{"compound": "Cs2GeCl3Br", "space_group": "I4mm", "method": "HSE06 hybrid DFT", "remark": "doubtful: it includes the strain energy of another functional's geometry", "formation energy [eV/atom]": -1.5}
{"compound": "TaSi5C6", "space_group": "P-4m2", "method": "r2SCAN meta-GGA", "density of states within about 0.4 eV of the Fermi level [states/eV per atom]": 0.197, "shear modulus (Hill average) [GPa]": 136.3, "Young's modulus (Hill average) [GPa]": 338.9, "elastic constant C11 [GPa]": 472.1, "elastic constant C12 [GPa]": 34.18, "elastic constant C13 [GPa]": 146.3}
{"compound": "SrCu2GeO4", "space_group": "I-42m", "method": "SevenNet-l3i5 (machine-learned potential)", "formation energy [eV/atom]": -1.5}
{"compound": "Mn2PtPdNi2", "space_group": "P4/mmm", "method": "DFT (PBEsol)", "transverse speed of sound in a polycrystal [km/s]": 2.395, "elastic Debye temperature [K]": 341.2}
{"compound": "LiAlO2", "space_group": "P6_3/mmc", "method": "r2SCAN meta-GGA", "volume [Å³/atom]": 10, "experimental value": "LiAlO2 (P41212): volume 10.43 Å³/atom (345 K, diffraction)"}
{"compound": "Ag8In3Au", "space_group": "R3m", "method": "r2SCAN meta-GGA", "remark": "doubtful: the k-mesh, or the interpolation on it, may be too coarse", "density of states within about 0.4 eV of the Fermi level [states/eV per atom]": 0.345}
{"compound": "InAlPAs", "space_group": "Pmm2", "system": "at p = 1.5 GPa", "method": "GLLB-SC", "hole mass (harmonic mean over directions) [m_e]": 0.253}
{"compound": "BaYPd4", "space_group": "F-43m", "method": "MS2", "density of states within about 0.2 eV of the Fermi level [states/eV per atom]": 0.645}
{"compound": "BaAg2Pd", "space_group": "Cmcm", "method": "PET-OMat-S (machine-learned potential)", "bulk modulus [GPa]": 33}
{"compound": "ZrMnCoSn", "space_group": "F-43m", "method": "DFT (PBEsol)", "formation energy [eV/atom]": -0.2}
{"compound": "Sc3YN2", "space_group": "P6_3/mmc", "system": "at p = 8 GPa", "method": "r2SCAN meta-GGA", "change in volume [%]": -7.080}
{"compound": "Ru5Al6", "space_group": "Immm", "method": "optB88-vdW", "density of states within about 0.4 eV of the Fermi level [states/eV per atom]": 0.722}
{"compound": "AgBr4", "space_group": "C2/m", "method": "PBEsol+D3", "remark": "doubtful", "density of states within about 0.2 eV of the Fermi level [states/eV per atom]": 0.527}
{"compound": "Cu3AgCd2Si2Se8", "space_group": "C2", "method": "r2SCAN meta-GGA", "hole mass (harmonic mean over directions) [m_e]": 0.317}
{"compound": "NpRu2Si2", "space_group": "I4/mmm", "method": "DFT (PBEsol)", "formation energy [eV/atom]": -0.5}
{"compound": "covellite CuS", "method": "r2SCAN meta-GGA", "reflectance at 589 nm [%]": 17.02, "refractive index at 589 nm": 2.312, "extinction coefficient at 589 nm": 0.419, "refractive index at 193 nm": 2.061, "extinction coefficient at 193 nm": 1.312}
{"compound": "LaLuAl2O6", "space_group": "P4/mmm", "system": "at 3 GPa", "method": "SCAN0", "calculated smallest direct gap [eV]": 6.309}
{"compound": "TiMoMgC", "space_group": "P6_3mc", "method": "r²SCAN+SOC", "volume [Å³/atom]": 15}
{"compound": "Mg7Sn", "space_group": "P-6m2", "method": "WC", "remark": "doubtful", "density of states within about 0.2 eV of the Fermi level [states/eV per atom]": 0.458}
{"compound": "LaCuO3", "space_group": "Pm-3m", "system": "at p = 4 GPa", "method": "DFT (PBEsol)", "volume [Å³/atom]": 11, "experimental value": "LaCuO3 (P4/mmm) at ambient pressure: volume 11.59 Å³/atom (diffraction)"}
{"compound": "Zr8Fe3Pt", "space_group": "C222", "method": "MACE-MPA-0 (machine-learned potential)", "lowest optical phonon at the zone centre (negative if imaginary) [cm⁻¹]": 52.98}
{"compound": "CdSiCl6", "space_group": "R-3", "method": "GW (G0W0 from r²SCAN)", "calculated band gap [eV]": 4.6}
{"compound": "TlGaSeTe", "space_group": "P-6m2", "system": "-3% biaxial strain parallel to (0001)", "method": "r²SCAN+D3(BJ)", "mean in-plane stress, positive in tension [GPa]": -1.748}
{"compound": "Al5Ga3P4As4", "space_group": "P1", "method": "DFT (PBEsol)", "volume [Å³/atom]": 17}
{"compound": "InGa4P5", "space_group": "Cm", "system": "on the lattice of InGa4As5", "method": "revPBE0", "calculated band gap [eV]": 2.0}
{"compound": "HfV3CN2", "space_group": "Imm2", "method": "r2SCAN meta-GGA", "density [g/cm³]": 8.201, "mean distance to the nearest neighbour [Å]": 2.007, "lattice constant a [Å]": 4.245, "lattice constant b [Å]": 4.315, "lattice constant c [Å]": 8.210, "mean distance from the V site to its first shell of neighbours [Å]": 2.098}
{"compound": "Zr3Se", "space_group": "Cmcm", "system": "+4.5% uniaxial strain along [010]", "method": "MACE-MPA-0 (machine-learned potential)", "energy relative to the unstrained cell [meV/atom]": 14.22, "uniaxial stress, positive in tension [GPa]": 4.469}
{"compound": "Hf2Rh6C", "space_group": "Fm-3m", "method": "vdW-DF3-opt2", "calculated band gap [eV]": 0.0}
{"compound": "Ca2Al3GaTe8", "space_group": "C2", "method": "r2SCAN meta-GGA", "electron effective mass [m_e]": 2.04}
{"compound": "Y3PtZn2", "space_group": "P-3m1", "method": "SevenNet-0 (machine-learned potential)", "shear modulus (Hill average) [GPa]": 21.00, "Young's modulus (Hill average) [GPa]": 57.85, "elastic constant C11 [GPa]": 105.5, "elastic constant C12 [GPa]": 64.78, "elastic constant C13 [GPa]": 64.87, "elastic constant C33 [GPa]": 109.4}
{"compound": "SnCd5Se3TeS2", "space_group": "Cm", "system": "in the unit cell of SnGe5Se3TeS2", "method": "r2SCAN meta-GGA", "calculated band gap [eV]": 0.0}
{"compound": "Na2NiCl5", "space_group": "I4mm", "method": "HSE06 hybrid DFT", "remark": "doubtful: it relaxed to a cell whose proportions differ from the given one's by over 8%", "formation energy [eV/atom]": -1.3}